compound  space group  system  functional  result  observed
paraelectric LiNbO3  R-3c  at 8 GPa  DFT (PBEsol)  lattice parameter a 5.105 Å; lattice parameter c 13.42 Å; density ρ 4.863 g cm⁻³; avg. NN distance r$_{NN}$ 1.913 Å; minimum distance from Nb to its nearest neighbors 1.961 Å; d$_{max}$ from Nb to its first coordination shell 1.961 Å  LiNbO3 (R-3c) at ambient pressure: a = 5.138, c = 13.499 Å (diffraction); LiNbO3 (trigonal, R3c) at ambient pressure: density = 4.64 g/cm³ (X-ray density)
monoclinic Ta$_3$W$_2$Ru$_5$  P2/m  -2% equibiaxial strain in (001)  DFT (PBE)  lattice parameter a 6.828 Å; length of lattice vector b 2.941 Å; lattice parameter c 7.719 Å; density ρ 15.31 g cm⁻³; avg. NN distance r$_{NN}$ 2.640 Å; minimum distance from Ru to its nearest neighbors 2.608 Å  -
orthorhombic Ga$_2$AlN$_3$  Immm  uniaxially strained by -3% along [100]  DFT (PBEsol)  lattice parameter a 2.859 Å; length of lattice vector b 4.230 Å; lattice parameter c 8.822 Å; density ρ 6.489 g cm⁻³; avg. NN distance r$_{NN}$ 2.035 Å; minimum distance from N to its nearest neighbors 2.015 Å  -
rhombohedral ordered AlIn$_{0.5}$Ga$_{0.5}$O$_3$  R3  -  DFT (PBEsol)  lattice parameter a 5.021 Å; lattice parameter c 13.34 Å; density ρ 5.720 g cm⁻³; avg. NN distance r$_{NN}$ 1.911 Å; minimum distance from In to its nearest neighbors 2.073 Å; d$_{max}$ from In to its first coordination shell 2.288 Å  -
trigonal Hf$_2$TiSe$_6$  P-3m1  -  r²SCAN+D3(BJ)  lattice parameter a 3.686 Å; lattice parameter c 18.39 Å; density ρ 6.744 g cm⁻³; avg. NN distance r$_{NN}$ 2.627 Å  -
Fe2Hg2Zn9  I-43m  -  DFT (PBE)  lattice parameter a 9.295 Å  -
tetragonal ordered Al$_{0.5}$In$_{0.5}$Sb  P-4m2  -  DFT-LDA  lattice parameter a 4.451 Å; lattice parameter c 6.279 Å; density ρ 5.143 g cm⁻³; avg. NN distance r$_{NN}$ 2.697 Å; minimum distance from Al to its nearest neighbors 2.669 Å; d$_{max}$ from Al to its first coordination shell 2.669 Å  -
orthorhombic ordered Si$_{0.5}$Ge$_{0.5}$  Pmna  -1% equibiaxial strain in (001)  r2SCAN meta-GGA  lattice parameter a 3.886 Å; length of lattice vector b 7.772 Å; lattice parameter c 5.585 Å; density ρ 3.966 g cm⁻³; avg. NN distance r$_{NN}$ 2.371 Å; minimum distance from Si to its nearest neighbors 2.349 Å  -
rhombohedral LaAlO$_3$  -  at p = 12 GPa  DFT (PBEsol)  lattice parameter a 5.254 Å; lattice parameter c 12.82 Å; density ρ 6.951 g cm⁻³; avg. NN distance r$_{NN}$ 1.985 Å; minimum distance from Al to its nearest neighbors 1.861 Å; d$_{max}$ from Al to its first coordination shell 1.861 Å  LaAlO3 (perovskite, R-3c) at ambient pressure: a = 3.791 Å (298 K, pseudocubic); LaAlO3 (pseudocubic perovskite, R-3c) at ambient pressure: density = 6.51 g/cm³ (single crystal, 298 K)
rhombohedral Cs$_2$SnBr$_3$I$_3$  R3m  +2% equibiaxial strain in (11-20)  r2SCAN meta-GGA  lattice parameter a 8.270 Å; lattice parameter c 20.05 Å; density ρ 4.281 g cm⁻³; avg. NN distance r$_{NN}$ 3.030 Å; minimum distance from Br to its nearest neighbors 2.640 Å; d$_{max}$ from Br to its first coordination shell 2.647 Å  -
trigonal Cu$_2$CdSnO$_4$  P-3m1  uniaxially strained by -2% along [1-100]  DFT (PBEsol)  lattice parameter a 3.365 Å; lattice parameter c 11.55 Å; density ρ 6.110 g cm⁻³; avg. NN distance r$_{NN}$ 1.897 Å; minimum distance from Sn to its nearest neighbors 2.196 Å; d$_{max}$ from Sn to its first coordination shell 2.215 Å  -
tetragonal ZrMn$_4$Al$_8$  I4/mmm  at p = 6 GPa  r2SCAN meta-GGA  lattice parameter a 8.537 Å; lattice parameter c 4.784 Å; density ρ 5.018 g cm⁻³; avg. NN distance r$_{NN}$ 2.510 Å; minimum distance from Zr to its nearest neighbors 2.919 Å; d$_{max}$ from Zr to its first coordination shell 3.247 Å  -
rhombohedral ordered Hf$_{0.25}$Zr$_{0.75}$O$_2$  R-3m  -  DFT (PBE)  lattice parameter a 3.613 Å; lattice parameter c 35.41 Å; density ρ 7.219 g cm⁻³; avg. NN distance r$_{NN}$ 2.209 Å; minimum distance from Zr to its nearest neighbors 2.214 Å; d$_{max}$ from Zr to its first coordination shell 2.219 Å  -
Ti2N2O  Cc  -2.4% biaxial strain in the (001) plane  DFT (PBE)  lattice parameter a 8.568 Å; length of lattice vector b 5.042 Å; lattice parameter c 5.607 Å; density ρ 4.485 g cm⁻³; avg. NN distance r$_{NN}$ 1.872 Å; minimum distance from N to its nearest neighbors 1.845 Å  -
TaVN2  Amm2  +1.6% biaxial strain in the (001) plane  r2SCAN meta-GGA  lattice parameter a 2.910 Å; length of lattice vector b 5.621 Å; lattice parameter c 9.791 Å; density ρ 10.78 g cm⁻³; avg. NN distance r$_{NN}$ 2.121 Å; minimum distance from N to its nearest neighbors 2.099 Å  -
orthorhombic W$_3$O$_5$Se$_4$  Amm2  at p = 1.5 GPa  rev-vdW-DF2  lattice parameter a 3.718 Å; length of lattice vector b 7.548 Å; lattice parameter c 18.31 Å; density ρ 6.125 g cm⁻³; avg. NN distance r$_{NN}$ 2.026 Å; minimum distance from W to its nearest neighbors 1.743 Å  -
monoclinic VMn$_3$P$_4$O$_{16}$  Pm  -  PBE+U  lattice parameter a 4.905 Å; length of lattice vector b 6.001 Å; lattice parameter c 9.944 Å; lattice angle β of the conventional cell 90.90 deg  -
NaC  I41/acd  +1.5% biaxial strain in the (001) plane  DFT (PBE)  lattice parameter a 6.883 Å; lattice parameter c 12.52 Å; density ρ 1.567 g cm⁻³; avg. NN distance r$_{NN}$ 1.949 Å; minimum distance from C to its nearest neighbors 1.264 Å; d$_{max}$ from C to its first coordination shell 1.264 Å  unstrained NaC (I41/acd): a = 6.752, c = 12.637 Å (10 K, powder X-ray diffraction), density = 1.6 g/cm³ (X-ray)
trigonal ordered CuCl$_{0.75}$Br$_{0.25}$  P3m1  uniaxially strained by +1.2% along [1-100]  DFT (PBEsol)  lattice parameter a 3.797 Å; lattice parameter c 12.49 Å; density ρ 4.732 g cm⁻³; avg. NN distance r$_{NN}$ 2.296 Å; minimum distance from Cu to its nearest neighbors 2.248 Å; d$_{max}$ from Cu to its first coordination shell 2.416 Å  -
alpha-SnO  P4/nmm  -0.8% biaxial strain in the (001) plane  PBE+D3(BJ)  lattice parameter a 3.807 Å; lattice parameter c 4.770 Å; density ρ 6.471 g cm⁻³; avg. NN distance r$_{NN}$ 2.236 Å; minimum distance from Sn to its nearest neighbors 2.236 Å; d$_{max}$ from Sn to its first coordination shell 2.236 Å  unstrained SnO (litharge type (B10), P4/nmm): a = 3.796 Å; unstrained SnO (tetragonal, P4/nmm): density = 6.446 g/cm³
monoclinic ordered In$_{0.25}$Ga$_{0.375}$Al$_{0.375}$N  Pm  -1% equibiaxial strain in (001)  r2SCAN meta-GGA  lattice parameter a 5.549 Å; length of lattice vector b 3.205 Å; lattice parameter c 10.66 Å; density ρ 5.533 g cm⁻³; avg. NN distance r$_{NN}$ 1.925 Å; minimum distance from Al to its nearest neighbors 1.866 Å  -
cubic RuAl  P2$_1$3  -  DFT-LDA  lattice parameter a 4.754 Å; density ρ 7.916 g cm⁻³; avg. NN distance r$_{NN}$ 2.432 Å; shortest Ru–X distance (X any atom) 2.432 Å  RuAl (B2, Pm-3m): density = 7.95 g/cm³
tetragonal NbCrN  P4/nmm  +2.4% equibiaxial strain in (001)  DFT (PBE)  lattice parameter a 3.095 Å; lattice parameter c 7.271 Å; density ρ 7.577 g cm⁻³; avg. NN distance r$_{NN}$ 2.066 Å; minimum distance from Nb to its nearest neighbors 2.201 Å; d$_{max}$ from Nb to its first coordination shell 2.276 Å  unstrained NbCrN (P4/nmm): a = 3.029, c = 7.36 Å (powder X-ray diffraction)
Hf5Al2C3  R-3m  -  DFT (PBE)  lattice parameter a 3.283 Å; lattice parameter c 51.12 Å; density ρ 10.25 g cm⁻³; avg. NN distance r$_{NN}$ 2.411 Å  -
tetragonal LaIrP  I4$_1$md  -1.5% equibiaxial strain in (110)  r2SCAN meta-GGA  lattice parameter a 4.172 Å; lattice parameter c 14.05 Å; density ρ 9.840 g cm⁻³; avg. NN distance r$_{NN}$ 2.609 Å; minimum distance from Ir to its nearest neighbors 2.375 Å; d$_{max}$ from Ir to its first coordination shell 2.376 Å  unstrained LaIrP (I41md): a = 4.149, c = 14.278 Å (X-ray diffraction)
CuPt-ordered In$_{0.5}$Ga$_{0.5}$As  R3m  -  r2SCAN meta-GGA  lattice parameter a 4.165 Å; lattice parameter c 20.47 Å; density ρ 5.418 g cm⁻³; avg. NN distance r$_{NN}$ 2.502 Å  -
hexagonal SrIn$_2$  P6$_3$/mmc  uniaxially strained by -2% along [1-100]  DFT (PBE)  lattice parameter a 5.031 Å; lattice parameter c 8.185 Å; density ρ 5.795 g cm⁻³; avg. NN distance r$_{NN}$ 3.111 Å; minimum distance from In to its nearest neighbors 2.988 Å; d$_{max}$ from In to its first coordination shell 3.824 Å  -
La4Ti3O12  R-3  -  DFT (PBE)  lattice parameter a 5.599 Å; lattice parameter c 26.36 Å; density ρ 6.204 g cm⁻³; avg. NN distance r$_{NN}$ 2.031 Å  a = 5.551, c = 26.178 Å (12R)
trigonal Ba$_2$SrTi$_3$O$_9$  P-3m1  uniaxially strained by -2% along [11-20]  DFT (PBE)  lattice parameter a 5.658 Å; lattice parameter c 6.959 Å; density ρ 5.666 g cm⁻³; avg. NN distance r$_{NN}$ 2.148 Å; minimum distance from O to its nearest neighbors 1.979 Å; d$_{max}$ from O to its first coordination shell 2.022 Å  -
CuGaS2  P3m1  -3% biaxial strain in the (0001) plane  DFT (PBE)  lattice parameter a 3.702 Å; lattice parameter c 6.368 Å; density ρ 4.337 g cm⁻³; avg. NN distance r$_{NN}$ 2.260 Å; minimum distance from Cu to its nearest neighbors 2.260 Å; d$_{max}$ from Cu to its first coordination shell 2.310 Å  unstrained CuGaS2 (chalcopyrite, I-42d): density = 4.35 g/cm³
tetragonal LiTlSn$_2$As$_4$  I-4  at p = 3 GPa  DFT (PBE)  lattice parameter a 6.023 Å; lattice parameter c 11.80 Å; density ρ 5.805 g cm⁻³; avg. NN distance r$_{NN}$ 2.519 Å  -
orthorhombic Mn$_2$Zr$_2$O$_7$  Ima2  -  PBE+U  lattice parameter a 7.121 Å; length of lattice vector b 10.73 Å; lattice parameter c 7.996 Å  -